Computed values

formula & space group & system & method & remark & electron affinity [eV] & lab value \\
\hline
A-type lanthana (0001) surface & - & 12.4 Å film & PBE & - & 1.5 & La2O3 (P-3m1): electron affinity 1.9 eV \\
α-lithium oxide (111) surface & - & 10.7 Å film & HSE06@PBE & - & 0.9 & - \\
Zr2IrAuSn2 & R3m & (11-20) surface, 4.5 Å film & PBE & - & 3.9 & - \\
rhombohedral In$_{2}$SeS & #160 & 2D sheet, 2 layers & r2SCAN+D4 & - & 4.4 & - \\
tetragonal AgLiCl$_{2}$ (110) surface & #123 & 5.3 Å film & PBEsol & - & 3.8 & - \\
orthorhombic germanium monosulfide & #62 & 2D sheet, 2 layers & vdW-DF-cx & - & 3.6 & GeS (Pnma): electron affinity 4.11 eV (photoemission ionisation energy minus band gap) \\
trigonal ZnMgSe$_{2}$ (11$\bar{2}$0) surface & #156 & 10.4 Å film & PBE & - & 3.7 & - \\
wurtzite zinc oxide (10$\bar{1}$0) surface & - & 11.2 Å film & HSE06 & - & 4.4 & electron affinity 4.6 eV (single crystal, (10-10) face, sputtered and annealed, extrapolated to time zero after annealing, ARUPS) \\
Ga$_{2}$SeS & - & neutral antisite S on the Se sublattice (S$_{Se}$) in a sheet, 36-atom cell & LDA & doubtful & 4.0 & - \\
PtPdCl$_{4}$ & - & 2D sheet & PBEsol & doubtful & 5.0 & - \\
monoclinic silver carbonate (001) surface & - & 4.9 Å film & PBEsol & - & 4.3 & - \\
sinoite (disilicon dinitride oxide) & - & (010) slab, 8.3 Å film & HSE06@PBE & - & 3.1 & - \\
nantokite (copper(I) chloride) & - & (110) slab, 9.6 Å film & PBE & doubtful: the cells may differ in a second way, such as a distortion that only some of them made, so their differences needn't come from the stated change & 4.1 & - \\
hexagonal lead(II) iodide & #186 & 2D sheet, 1 layer & PBEsol+D3(BJ) & - & 3.9 & - \\
rhombohedral SnGe (11$\bar{2}$0) surface & #166 & 8.8 Å film, hydrogen-capped & r2SCAN & - & 4.2 & - \\
Na2Te & Fm-3m & (111) surface, 16.4 Å film & r2SCAN & - & 1.4 & - \\